formula, symmetry, system, functional, remark, result, lab value
rhombohedral AlBi2FeO6, #146, -, PET-OMat-S (machine-learned potential), -, volume 12.1 Å³/atom, -
tetragonal CdCuO2, #123, -, PBE+D3(BJ), -, formation energy -0.71 eV/atom, -
trigonal CoZnTe2, #164, uniaxial strain ε = +0.75% along [11-20], RPBE, -, "density of states within about 0.2 eV of the Fermi level 0.748 states/eV per atom; mean Fermi velocity 3.986 10⁵ m/s; energy relative to the unstrained cell 0.341 meV/atom; uniaxial stress, positive in tension 0.618 GPa", -
orthorhombic Ba3ZrTi2O9, #38, "under biaxial strain of +3% in the (100) plane, other dimensions fixed", rigid-ion Morse (force field), doubtful, "energy relative to the unstrained cell 26.18 meV/atom; mean in-plane stress, positive in tension 8.957 GPa", -
YInN2, R-3m, -, rev-vdW-DF2, -, mean electron effective mass 0.16 m_e, -
Mo2SSe2Te, Pm, -, PET-OMat-S+D3(BJ) (machine-learned potential), -, bulk modulus 57 GPa, -
rhombohedral Co3NiSi4, #146, -1% (11-20) biaxial strain, PBEsol, -, lattice constant c 7.573 Å; density 6.854 g/cm³; mean distance to the nearest neighbour 2.299 Å; shortest distance from Co to its first shell of neighbours 2.279 Å; longest distance from Co to its first shell of neighbours 2.754 Å; strain normal to the (11-20) plane 0.805 %, -
ZrSnSe4, P-3m1, -1% biaxial strain in the (0001) plane, LDA, doubtful: the gap is so narrow that the bands may be crossed or inverted, calculated band gap 0.06 eV, -
hexagonal WSiC2, #186, uniaxial strain ε = +1.5% along [11-20], CHGNet 0.3.0 (machine-learned potential), -, volume 11.6 Å³/atom, -
monoclinic SnSi2CO8, #5, -, r²SCAN, doubtful, hole mass (harmonic mean over directions) 3.377 m_e, -
Ti2CGa MAX phase, P63/mmc, -, r²SCAN, -, density 5.401 g/cm³; mean distance to the nearest neighbour 2.288 Å; lattice constant a 3.071 Å; lattice constant c 13.36 Å; mean distance from the Ga site to its 12 nearest neighbours 2.947 Å, "a = 3.063, c = 13.312 Å (single crystal, X-ray diffraction)"
tetragonal CsGeFI2, #123, -, PBEsol, without LO-TO splitting, highest zone-center phonon frequency 132 cm-1, -
orthorhombic ordered Hf0.5Ti0.5O2, #31, -, PBEsol, -, lattice constant a 3.882 Å; lattice constant b 6.208 Å; lattice constant c 9.223 Å; density 4.338 g/cm³; mean distance to the nearest neighbour 1.883 Å; shortest distance from Hf to its first shell of neighbours 1.946 Å, Hf0.5Ti0.5O2 (Pbcn): density 7.21 g/cm³
trigonal ordered As2Se0.5S0.5, #164, -, optB88-vdW, -, volume 22.6 Å³/atom, -
titanium nitride, -, at the lattice parameters of ZrN, r²SCAN, -, elastic constant C44 131.8 GPa; Poisson's ratio (Hill average) 0.139; longitudinal speed of sound in a polycrystal 6.833 km/s; transverse speed of sound in a polycrystal 4.425 km/s; elastic Debye temperature 630.1 K, "unstrained TiN (B1, Fm-3m): Debye temperature 636 K (calorimetric, computed per mole of metal atoms, not per mole of all atoms, low-temperature specific heat); unstrained TiN (cubic, Fm-3m): Poisson's ratio 0.19"
Mn4NiGe, P4/mcc, -, PBE, -, largest spin moment on one atom 2.920 μB, -
cubic YAg4In, #216, "under biaxial strain of -1.5% in the (001) plane, other dimensions fixed", LDA, -, calculated band gap 0.00 eV, -
monoclinic Sc5InN6, #12, -, AM05, -, calculated band gap 0.35 eV, -
orthorhombic BST50, #38, -1.2% (001) biaxial strain, r²SCAN, without LO-TO splitting, highest zone-center phonon frequency 759 cm-1, -
monoclinic HfGeSi2O8, #6, -, PBEsol, -, shortest distance from Hf to its first shell of neighbours 2.003 Å; longest distance from Hf to its first shell of neighbours 2.099 Å, -
cubic lanthanum trihydride, #225, "+1% strain along the [110] axis, no transverse cell relaxation", revPBE, doubtful, density of states within about 0.2 eV of the Fermi level 0.020 states/eV per atom, -
brookite titanium dioxide, #61, -, GFN1-xTB (tight binding), -, volume 9.6 Å³/atom, volume 10.72 Å³/atom (diffraction)
orthorhombic AgCuO4, #74, uniaxial strain ε = +2% along [010], LDA, -, net magnetic moment 0.01 μB/atom, -
cubic NaMgNdHg, #216, uniaxial strain ε = +1% along [001], PBEsol, not the ground state, volume 26.1 Å³/atom, -